DFT results

DFT-PBEsol gives monoclinic vanadium diphosphide (VP2) [C2/m] (+1.6% [001] uniaxial strain) a density of states within about 0.2 eV of the Fermi energy of 0.202 states/eV per atom, an E(ε) − E(0) of 3.450 meV atom⁻¹ and a uniaxial stress σ (positive in tension) of 5.059 GPa.

HSEsol+SOC predicts that trigonal cobalt ditelluride (CoTe2) [P-3m1] (remark: doubtful) has a mean Fermi velocity ⟨vF⟩ of 7.904 10⁵ m/s.

r²SCAN-L predicts that orthorhombic MgGa [Cmmm] has a cell volume per atom of 18.4 Å³/atom. Experiment gives MgGa (I41/a) a volume of 19.16 Å³/atom (diffraction).

DFT-r2SCAN gives tetragonal VTaO4 [I4_1md] a formation energy of -2.94 eV per atom.

PET-OMat-S+D3(BJ) (machine-learned potential) gives ScO2 [C2/m] a cell volume per atom of 10.6 Å³/atom.

DFT-HSE06 gives monoclinic W2MoC3 [Cm] a density of states within about 0.2 eV of the Fermi energy of 0.122 states/eV per atom.

DFT-PBEsol gives Be5STe4 [R3m] (+1% biaxial strain in the (10-10) plane) a min. optical phonon freq. at Γ (imag. as negative) of 47.66 cm-1.

r²SCAN+SOC gives monoclinic Mg2OsRuO8 [P2] (remark: doubtful) a magnetic moment per atom of 0.17 μB/atom.

DFT (LDA) gives orthorhombic Tl2PdClBr3 [Amm2] a formation energy of -0.83 eV per atom.

HSE12s gives tetragonal MgZnRh2N2 [P4/mmm] a calculated band gap Eg of 0.00 eV.

DFT-PBEsol gives orthorhombic Sc2AlN3 [Immm] (-1.5% [001] uniaxial strain) (remark: without LO-TO splitting) a maximum zone-center phonon frequency (no LO-TO splitting) of 637 cm-1.

DFT-HSE06 gives tetragonal Al5As4Sb [I-4m2] (uniaxially strained by +1% along [001], zero transverse strain) a calculated lowest direct band-gap energy E_dir of 1.859 eV.

DFT-HSE06 gives LaCu2Ga3 [P6/mmm] (-1.6% biaxial strain in the (10-10) plane) a cell volume per atom of 17.3 Å³/atom.

DFT-PBEsol predicts that Hf2NbMo3 [R-3m] has a bulk modulus K of 196 GPa.

r²SCAN+D3(BJ)-ATM gives moganite (silica) (biaxially strained by +0.5% in the (010) plane) a cell volume per atom of 12.4 Å³/atom. Measurements on unstrained SiO2 (C2/c) find a volume of 12.67 Å³/atom (298 K, diffraction).

PBEsol+D3(BJ) gives rhombohedral strontium zinc oxide (SrZnO2) [R-3m] (under biaxial strain of +2.4% in the (0001) plane, other dimensions fixed) an E(ε) − E(0) of 7.268 meV atom⁻¹ and a mean in-plane stress σ∥ (positive = tensile) of 2.731 GPa.

r²SCAN+D3(BJ)+SOC gives hexagonal Zr4AgSnC2 [P-6m2] a formation energy of -0.74 eV per atom.

PBEsol+SOC gives Fe2NiB2 [P2/m] a density of states within about 0.4 eV of the Fermi energy of 0.950 states/eV per atom, a largest single-site spin moment (m_max) of 1.531 μB and a max. abs. orbital moment on a single atom of 0.027 μB.

PET-OMat-S (machine-learned potential) predicts that monoclinic CsAuTe3 [C2/c] has a bulk modulus K of 11 GPa.

DFT-r2SCAN predicts that rhombohedral MgSnSe2 [R-3m] has a Hill-averaged shear modulus GH of 31.59 GPa, a Hill Young's modulus EH of 80.55 GPa, a stiffness matrix element C11 of 96.89 GPa, a stiffness matrix element C12 of 37.68 GPa and a stiffness matrix element C13 of 42.41 GPa.

MS0 predicts that Ga2BP3 [Cmc21] (+0.75% uniaxial strain along [010]) has a cell volume per atom of 17.0 Å³/atom.

DFT-r2SCAN gives AlTiPt6 [P4/mmm] a cell volume per atom of 14.9 Å³/atom.

PET-OMAD-S (machine-learned potential) gives orthorhombic Sr2PdPtPb6 [Amm2] a formation energy of -0.37 eV per atom.

DFT-HSE06 gives orthorhombic In2GaBP4 [Pmm2] a calculated band gap Eg of 1.19 eV.

DFT-HSE06 predicts that rhombohedral SrAg4Sb2 [R-3m] (+2% [11-20] uniaxial strain) has a calculated band gap Eg of 0.00 eV.

DFT-r2SCAN predicts that cubic CoMnCr4Se8 [F-43m] (remark: not the ground state) has a magnetic moment per atom of 1.43 μB/atom.

rVV10 predicts that monoclinic CaGe2AsP [P2/m] has a bulk modulus K of 46 GPa.

DFT-r2SCAN predicts that trigonal Nb3V2CN4 [P3m1] has a density of states within about 0.2 eV of the Fermi energy of 0.355 states/eV per atom.

DFT-PBEsol gives Al2O3 [R-3] a bulk modulus K of 199 GPa. Measurements on Al2O3 (corundum, R-3c) find a bulk modulus of 252 GPa.

DFT (LDA) gives rhombohedral potassium niobate (KNbO3) [R-3] a calculated band gap Eg of 3.96 eV.

MACE-MPA-0 (machine-learned potential) gives orthorhombic MoPAs [Cmc2_1] (remark: without LO-TO splitting) a maximum zone-center phonon frequency (no LO-TO splitting) of 370 cm-1.

DFT-HSE06 predicts that tetragonal Ti2Co3NiAl6 [I4mm] (P = 1.5 GPa) has a cell volume per atom of 12.7 Å³/atom.